Simulation summary

[PBE+D3] BaBiS2F (space group P4/nmm): mean atomic volume = 24.9 Å3/atom
[PBE0] Ta2O5 (space group Cmmm): calculated minimum direct band gap = 4.390 eV; vs experiment: Ta2O5 (Amm2): band gap = 4.0 eV (powder, diffuse reflectance)
[DFT (PBE)] TiZn2 (space group P63/mmc): a = 5.076 angstrom, unit cell dimension c = 8.165 angstrom, crystallographic density Dx = 6.513 g/cc, average nearest-neighbor distance = 2.634 angstrom, shortest center-to-vertex distance in the Zn coordination polyhedron = 2.458 angstrom, maximum first-shell bond length around zinc = 2.951 angstrom; vs experiment: a = 5.074, c = 8.227 Å (hexagonal)
[r2SCAN meta-GGA] MgZn2O3 (space group P3m1), 17% unlike-species pairs, P3m1 ordering (remark: doubtful: it includes the strain energy of another functional's geometry): E_f = -2.08 eV per atom
[GFN1-xTB (tight binding)] PbSi5N8 (space group R-3m): VRH shear modulus G = 157.1 GPa, modulus of elasticity (Hill average) = 377.1 GPa, stiffness matrix element C11 = 422.1 GPa, stiffness matrix element C12 = 97.28 GPa, stiffness matrix element C13 = 106.4 GPa
[DFT (PBE)] InGaPAs (space group P-4m2), (110) in-plane biaxial strain of -2.4%: E_strain = 9.043 meV per atom, direction-averaged in-plane stress σip (positive for tension) = -2.482 GPa
[PET-MAD-S 1.6 (machine-learned potential)] Pb2SnTiS6 (space group Amm2), at 4 GPa: mean atomic volume = 22.8 Å3/atom
[DFT (PBEsol)] Ta2Si3C5 (space group R3m): N(E) within ~0.2 eV of EF = 0.458 states/eV per atom
[DFT (PBE)] Tl3PBr6 (space group Fm-3m), at 1.5 GPa: a = 11.04 angstrom, crystallographic density Dx = 5.551 g/cc, average nearest-neighbor distance = 2.860 angstrom, shortest center-to-vertex distance in the Br coordination polyhedron = 2.544 angstrom, maximum first-shell bond length around bromine = 2.544 angstrom, volume change = -6.883 %
[GW (G₀W₀@PBE)] LiPN2 (space group I-42d): calculated minimum direct band gap = 6.164 eV
[DFT (PBE)] BaMnPbBi (space group Imm2), +3.6% uniaxial strain along [001]: magnetic moment per atom = 0.01 Bohr magnetons per atom
[vdW-DF-C09] SbBN2 (space group Amm2) (remark: doubtful: it includes the strain energy of another functional's geometry): E_f = -0.43 eV per atom
[PET-MAD-S 1.6 (machine-learned potential)] In3Al5Sb8 (space group P3m1): VRH shear modulus G = 24.54 GPa, modulus of elasticity (Hill average) = 62.96 GPa, stiffness matrix element C11 = 84.86 GPa, stiffness matrix element C12 = 34.11 GPa, stiffness matrix element C13 = 24.91 GPa, stiffness matrix element C33 = 97.60 GPa
[DFT (PBEsol)] WMoO6 (space group P4/mmm), pressure: 12 GPa: N(E) within ~0.2 eV of EF = 0.071 states/eV per atom
[DFT (PBE)] In2SeS (space group Pmn21) (remark: doubtful): cell parameter along the b axis = 4.918 angstrom
[r²SCAN+D3(BJ)] CdSnO2 (space group P4/nmm): average electron effective mass = 0.46 m_0
[DFT (PBE)] KLaCrO4 (space group Cmcm), 78% unlike-species pairs, Amm2 ordering: N(E) within ~0.4 eV of EF = 0.338 states/eV per atom, spin polarisation in the vicinity of the Fermi level = 94.80 %, largest on-site spin moment = 1.503 μ_B, E − E(I4mm ordering) = -5.317 meV per atom
[GFN1-xTB (tight binding)] WSe3 (space group P4/nmm): N(E) within ~0.2 eV of EF = 0.194 states/eV per atom, structural energy difference relative to the P4/ncc form = 254.7 meV per atom
[GW (G₀W₀@LDA)] RbNaHI (space group P4mm), +1% axial strain in the [001] direction: calculated minimum direct band gap = 5.641 eV
[r2SCAN meta-GGA] Nb3Mo3Al2 (space group Pmm2): a = 5.059 angstrom, cell parameter along the b axis = 5.069 angstrom, unit cell dimension c = 5.055 angstrom, crystallographic density Dx = 7.950 g/cc, average nearest-neighbor distance = 2.587 angstrom, shortest center-to-vertex distance in the Al coordination polyhedron = 2.809 angstrom
[DFT-LDA] NbWS2Se2 (space group P-6m2) (remark: doubtful: it includes the strain energy of another functional's geometry): E_f = -0.91 eV per atom
[PW91] MgSnN2 (space group R3m): VRH shear modulus G = 49.83 GPa, modulus of elasticity (Hill average) = 129.6 GPa, stiffness matrix element C11 = 195.2 GPa, stiffness matrix element C12 = 78.19 GPa, stiffness matrix element C13 = 51.63 GPa, stiffness matrix element C33 = 219.4 GPa
[DFT-LDA] SrGa2Zn2 (space group Imm2) (remark: doubtful: it includes the strain energy of another functional's geometry): E_f = -0.34 eV per atom
[PBE+D3(BJ)] ZrSn3S8 (space group C2/m), +0.5% uniaxial strain along [010]: E_strain = 0.201 meV per atom, applied uniaxial stress (σ > 0 for tension) = 0.603 GPa
[DFT (PBE)] Ti3Sn (space group Pm-3m), +1.5% uniaxial strain along [001], other dimensions held: average nearest-neighbor distance = 2.944 angstrom, shortest center-to-vertex distance in the Ti coordination polyhedron = 2.944 angstrom, maximum first-shell bond length around titanium = 2.966 angstrom
[DFT (PBEsol)] TiTaCu6 (space group Pmm2): mean atomic volume = 12.7 Å3/atom
[HSE06+D3(BJ)-ATM] fluorite-type SrCl2, (001) in-plane biaxial strain of +2%: calculated band-gap energy = 6.47 eV; vs experiment: unstrained SrCl2 (Fm-3m): band gap = 7.5 eV (Cl K and L2)
[DFT (PBEsol)] CsCu2I3 (space group Cmcm), +0.75% biaxial strain in the (010) plane: calculated band-gap energy = 2.13 eV
[rSCAN] AlPO4 (space group Pnma): average electron effective mass = 0.47 m_0
[LAK] MnWSb2 (space group P-3m1), at 1.5 GPa: largest on-site spin moment = 3.710 μ_B
[PET-OMat-S (machine-learned potential)] TaNbN2 (space group P-6), (0001) in-plane biaxial strain of -1.6%: E_strain = 12.02 meV per atom, direction-averaged in-plane stress σip (positive for tension) = -10.47 GPa
[DFT-LDA] Ru (space group Fm-3m): stiffness matrix element C44 = 273.8 GPa, ν (Hill average) = 0.258, isotropic aggregate VP = 7.056 km s⁻¹, transverse elastic wave velocity in the polycrystal = 4.028 km s⁻¹, Debye temperature derived from elastic moduli = 562.7 K; vs experiment: Ru (P63/mmc): longitudinal speed of sound = 6530 m/s, transverse speed of sound = 3668 m/s (polycrystal, 293 K), Debye temperature = 600 K (0 K); Ru (hcp, P63/mmc): Poisson's ratio = 0.25 (298 K, annealed)